| Compound | Space group | System | Functional | Remark | Result | observed |
|---|---|---|---|---|---|---|
| wurtzite Si₀.₅Ge₀.₅ | - | +1.2% biaxial strain in the (0001) plane | vdW-DF-cx | without LO-TO splitting | highest optical phonon frequency at Γ 398 cm^-1 | Si0.5Ge0.5 (diamond-type random alloy, Fd-3m): highest zone-centre phonon 490 cm⁻¹ (film, 300 K, Raman scattering) |
| hexagonal InGaSSe | P6̄m2 | - | HSE06@PBE | - | computed minimum direct energy gap 1.304 eV | - |